Calculations on NaMnH3 (Pm-3m) with DFT-PBEsol (remark: not the ground state) yield a G_Hill of 34.74 GPa, an E_VRH of 84.83 GPa, a highest Γ-point phonon frequency of the simulation cell of 1484 cm^-1, a maximum spin magnetic moment on a single atom of 3.767 μ_B, a Poisson's ratio (Hill) of 0.221 and a longitudinal sound velocity vl (polycrystalline) of 6.029 km/s.
With GFN1-xTB (tight binding), we obtain for B₂NP (Amm2) a lowest zone-center optical phonon frequency (negative if imaginary) of -312.0 cm^-1.
Calculations on strontium scandium iron oxide (Sr₃ScFeO₆) (R3̄c) with PBE+U yield a net spin moment of 0.00 Bohr magnetons per atom.
Calculations on intermetallic La₂Au₂MgSn (P3m1) with DFT-PBEsol (remark: doubtful: it includes the strain energy of another functional's geometry) yield a ΔEf of -0.67 eV atom⁻¹.
Calculations on a freestanding sheet of lead mercury selenide (PbHgSe₂) (in-plane εxx = εyy = -1.5%) with GLLB-SC yield a hole effective mass mh* harmonically averaged over directions of 0.147 m_0.
Calculations on CaCu5-type LaNi5 (P6/mmm) (at 4 GPa) with vdW-DF yield a volume of 14.6 Å^3/atom. In experiments on LaNi5 (P6/mmm) at ambient pressure, the volume is 14.46 Å³/atom (diffraction).
Calculations on YBiSbO4Br (I4/mmm) (-0.75% biaxial strain in the (001) plane) with DFT-PBEsol yield a volume of 16.2 Å^3/atom.
Calculations on In₃PAs₂ (Imm2) with DFT-PBEsol yield a volume of 27.2 Å^3/atom.
Calculations on SnWS4 (P-6m2) with rVV10 yield a volume of 20.8 Å^3/atom.
With LAK, we obtain for Hf₃VCN₃ (Amm2) (shear strain of +1.5% between the [010] and [001] directions) a DOS within ~0.2 eV of EF of 0.277 states/eV per atom, a near-EF spin polarization of 18.50 % and a maximum spin magnetic moment on a single atom of 1.917 μ_B.
With DFT-r2SCAN, we obtain for CaYSbS (P4/mmm) a ΔEf of -1.81 eV atom⁻¹.
Calculations on Na₆Cl₅I (Cmmm) (+1.5% biaxial strain in (001), no Poisson relaxation) with PET-MAD-S 1.6 (machine-learned potential) yield a total energy per atom referenced to zero strain of 2.086 meV per atom and an average in-plane normal stress (+ tensile, − compressive) of 0.875 GPa.
With vdW-DF-cx, we obtain for magnesium zinc selenide (Mg₅Zn₂Se₇) (Immm) a conduction-band effective mass of 0.38 m_0.
With MACE-MPA-0 (machine-learned potential), we obtain for tin lead sulfide (SnPbS₂) (Fd3̄m) a ΔE vs. P4/mmm order of -0.559 meV per atom.
With HSE06@PBE, we obtain for W3MoSe4Te4 (P3m1) (-3% biaxial strain in the (0001) plane) a theoretical VBM–CBM gap of 0.99 eV.
With DFT-PBEsol, we obtain for intermetallic FeNi₂ (I4/mmm) a volume of 10.6 Å^3/atom.
With LAK, we obtain for As2Sb2S3Te3 (Cm) a theoretical lowest direct bandgap of 0.327 eV.
Calculations on lanthanum yttrium aluminum oxide (La₂YAlO₆) (P3m1) with DFT-PBE yield a ΔEf of -3.08 eV atom⁻¹.
With DFT-PBEsol, we obtain for lutetium indium gallium oxide (LuInGa₂O₆) (P3̄m1) ((0001) biaxial strain, ε = -2%) a volume of 11.4 Å^3/atom.
With GFN1-xTB (tight binding), we obtain for ordered Ga₀.₅Al₀.₅P (P4̄m2) a volume of 21.9 Å^3/atom.
With PBE+U, we obtain for rubidium gadolinium silicide (RbGd₂Si₄) (Ima2) a net spin moment of 2.11 Bohr magnetons per atom.
With DFT-PBE, we obtain for intermetallic Mg₂AgZn (Fm3̄m) a bulk modulus of 57 GPa.
Calculations on a freestanding sheet of gallium(II) telluride with PBE+D4 yield a valence band maximum below the vacuum level of 5.31 eV.
With DFT-PBEsol, we obtain for Al₅BN₃P₃ (Cm) (at 12 gigapascals) a volume of 12.0 Å^3/atom.
Calculations on L11 CoPt (spins antiparallel between neighbouring (112̄0) planes) with DFT-PBEsol yield a DOS within ~0.4 eV of EF of 1.895 states/eV per atom, a maximum spin magnetic moment on a single atom of 1.463 μ_B and an energy relative to the ferromagnetically initialized state of 259.7 meV per Co atom. Measurements on CoPt (P4/mmm) find an ordered moment of 1.7 μB (powder, for Co, neutron diffraction).
Calculations on tungsten rhenium selenide (WReSe₄) (P6̄m2) with PBE+D3(BJ) yield a lattice constant a of 3.256 angstrom, a unit-cell parameter c of 12.70 angstrom, a density of 9.763 g/cc and an average nearest-neighbour interatomic distance of 2.529 angstrom.
With SevenNet-l3i5 (machine-learned potential), we obtain for zirconium mononitride (P6₃/mmc) a ΔEf of -1.67 eV atom⁻¹. As measured, ZrN (fcc metal lattice, Fm-3m) has a formation enthalpy of -365.3 kJ/mol, or -1.893 eV/atom (298 K).
With DFT-PBE, we obtain for ScInSiGeO₇ (C2) (C2 ordering, 100% unlike pairs) a ΔE vs. P1 order of 0.651 meV per atom.
With WC, we obtain for C14 Laves phase TiFe₂ a net spin moment of 0.32 Bohr magnetons per atom.
With DFT-PBEsol, we obtain for chromium indium nitride (Cr₃InN) (Pm3̄m) a bulk modulus of 243 GPa.
Calculations on intermetallic MnRh₆Co (P6̄m2) (uniaxial [11̄00] strain of -3.6%) with DFT-PBE yield a net spin moment of 0.04 Bohr magnetons per atom.
With MACE-MPA-0 (machine-learned potential), we obtain for γ′-tetracobalt nitride a volume of 10.1 Å^3/atom.